aluminum trihydride (AlH3) [No. 167], under an applied pressure of 1.5 GPa by PET-MAD-S 1.6+D3(BJ) (machine-learned potential) (remark: without LO-TO splitting) → top optical phonon 2104 cm-1
GeSSe, sheet by LDA (remark: without LO-TO splitting) → top optical phonon 366 cm-1
Y6ZnGaC2 [Fm-3m] by PET-MAD-S 1.6 (machine-learned potential) (remark: without LO-TO splitting) → top optical phonon 519 cm-1
AlPN2 [No. 160] by MACE-MPA-0 (machine-learned potential) (remark: without LO-TO splitting) → top optical phonon 616 cm-1
cubic perovskite caesium lead bromide, +1.5% [110]/[001] shear strain by CHGNet 0.3.0+D3(BJ) (machine-learned potential) (remark: without LO-TO splitting) → top optical phonon 117 cm-1
BaCdBiF [No. 129], uniaxially strained by +2% along [001], zero transverse strain by PBE (remark: without LO-TO splitting) → top optical phonon 193 cm-1
WReO6 [No. 123] by PET-OMat-S (machine-learned potential) (remark: without LO-TO splitting) → top optical phonon 886 cm-1
L10 NiFe, (100) in-plane biaxial strain of +3% by SevenNet-l3i5 (machine-learned potential) (remark: without LO-TO splitting) → top optical phonon 196 cm-1
Ga2SeS [P-6m2] by LDA (remark: without LO-TO splitting) → top optical phonon 353 cm-1; vs expt.: GaSe0.5S0.5 (alloy, layered hexagonal, P63/mmc): highest zone-centre phonon 340 cm⁻¹ (Raman spectroscopy)
ordered InP0.5Sb0.5 [No. 115] by LDA (remark: without LO-TO splitting) → top optical phonon 297 cm-1
SnSb2O6 [No. 146] by MACE-MPA-0+D3(BJ) (machine-learned potential) (remark: without LO-TO splitting) → top optical phonon 685 cm-1
Na2TaNbO6 [R-3] by SevenNet-l3i5 (machine-learned potential) (remark: without LO-TO splitting) → top optical phonon 888 cm-1
Al2NP [Amm2] by rVV10 (remark: without LO-TO splitting) → top optical phonon 869 cm-1
Hg2CdSTe2 [No. 44] by Stillinger-Weber (force field) (remark: without LO-TO splitting) → top optical phonon 344 cm-1
PtNiCu2 [No. 12] by EAM (force field) (remark: without LO-TO splitting) → top optical phonon 285 cm-1
ordered Mo0.5W0.5 [No. 65] by SevenNet-l3i5 (machine-learned potential) (remark: without LO-TO splitting) → top optical phonon 217 cm-1